We ran WC on monoclinic CdAuP3 (space group C2/m) (-3% (010) biaxial strain) (remark: doubtful: it includes the strain energy of another functional's geometry) and found that its energy relative to the unstrained cell is 14.31 meV/atom.

When rhombohedral K3NaMnCl6 (space group R-3c) (ferromagnetically ordered) is calculated with LDA, the lattice constant a is 11.55 Å, the lattice constant c is 13.44 Å, the density is 2.616 g/cm³ and the mean distance to the nearest neighbour is 2.660 Å. As measured, K3NaMnCl6 (R-3c) has a = 12.097, c = 13.956 Å (diffraction).

When SnSi2Ge3 (space group I-4m2) is calculated with GFN1-xTB (tight binding), the lowest optical phonon at the zone centre (negative if imaginary) is 45.95 cm⁻¹.

When B2 RuAl is calculated with PBEsol, the elastic constant C44 is 138.2 GPa.

We ran LDA on zinc-blende SiC (+3% shear, axes [001] and [110]) and found that its energy relative to the unstrained cell is 7.174 meV/atom and its shear stress is 7.564 GPa.

We ran PBE+D3(BJ) on trigonal Ti4S5Se3 (space group P3m1) (ordered P3m1 structure with 25% unlike-atom pairs) and found that its density of states within about 0.4 eV of the Fermi level is 0.424 states/eV per atom.

When marcasite-type NiSb2 (-0.8% (010) biaxial strain) is calculated with PET-MAD-S 1.6 (machine-learned potential), the lowest optical phonon at the zone centre (negative if imaginary) is 85.64 cm⁻¹.

When rhombohedral Sr2CaGa3Si3H3 (space group R3) is calculated with PBEsol (remark: doubtful), the mean distance to the nearest neighbour is 2.087 Å.

When orthorhombic HfCoSi2 (space group Pmmm) (keeping the HfTiSi2 lattice) is calculated with PBEsol, the magnetic moment is 0.00 μB/atom.

When fluorite-type CoSi2 (-0.75% (001) biaxial strain) is calculated with LDA (VWN), the calculated band gap is 0.00 eV.

We ran PBEsol on rhombohedral ZnPbSSe (space group R3m) and found that its density is 7.261 g/cm³, its mean distance to the nearest neighbour is 2.661 Å, its lattice constant a is 3.887 Å, its lattice constant c is 20.11 Å and its mean distance from the Zn site to its 6 nearest neighbours is 2.645 Å.

When monoclinic SnCO4 (space group Cc) (+2% (001) biaxial strain) is calculated with PET-MAD-S 1.6+D3(BJ) (machine-learned potential), the volume is 12.1 Å³/atom.

We ran PBE+D3(BJ) on W3MoSe8 (space group P-6m2) and found that its lattice constant a is 3.280 Å, its lattice constant c is 25.55 Å, its density is 8.924 g/cm³, its mean distance to the nearest neighbour is 2.534 Å, its shortest distance from Se to its first shell of neighbours is 2.528 Å and its longest distance from Se to its first shell of neighbours is 2.536 Å.

We ran PBEsol on InBP2 (space group R3m) (+2.4% biaxial strain in the (0001) plane, other dimensions held) and found that its energy relative to the unstrained cell is 10.11 meV/atom and its mean in-plane stress, positive in tension is 3.802 GPa.

When CrBr2 (space group C2/m) (at 3 GPa) is calculated with PBE (remark: not the ground state), the magnetic moment is 1.33 μB/atom.

We ran PET-OMat-S (machine-learned potential) on trigonal Si2CGe (space group P3m1) and found that its volume is 15.3 Å³/atom.

When niccolite (NiAs) is calculated with SevenNet-l3i5 (machine-learned potential), the volume is 14.5 Å³/atom. Measurements on it find a volume of 14.07 Å³/atom (diffraction).

We ran PBEsol on orthorhombic Au3CuNi2Sn2 (space group Amm2) (-3.6% axial strain in the [100] direction) and found that its volume is 16.3 Å³/atom.

We ran PBE on L12 ScPd3 (space group Pm-3m) and found that its density of states within about 0.2 eV of the Fermi level is 0.640 states/eV per atom, its mean Fermi velocity is 3.740 10⁵ m/s, its Drude plasma energy (mean over directions) is 4.697 eV and its resistivity times mean free path, ρλ (mean over directions) is 11.66 10⁻¹⁶ Ω m².

When monoclinic Ta2WC3 (space group C2/m) (-1% (001) biaxial strain) is calculated with PET-OMAD-S (machine-learned potential), the volume is 10.6 Å³/atom.

When monoclinic PtNi5 (space group P2/m) is calculated with MACE-MPA-0 (machine-learned potential), the shear modulus (Hill average) is 92.99 GPa and the Young's modulus (Hill average) is 244.3 GPa.

We ran r2SCAN on trigonal HfMoN2 (space group P-3m1) (+0.75% axial strain in the [1-100] direction) and found that its density of states within about 0.2 eV of the Fermi level is 0.313 states/eV per atom.

We ran PBEsol on a nanosheet of Ga2TeSe and found that its mean distance to the nearest neighbour is 2.497 Å, its height between the outermost atoms is 4.870 Å, its lattice constant a is 3.903 Å and its mean distance from the Ga site to its 4 nearest neighbours is 2.531 Å.

We ran SevenNet-l3i5 (machine-learned potential) on cubic SrRuS3 (space group Pm-3m) and found that its formation energy is -0.55 eV/atom.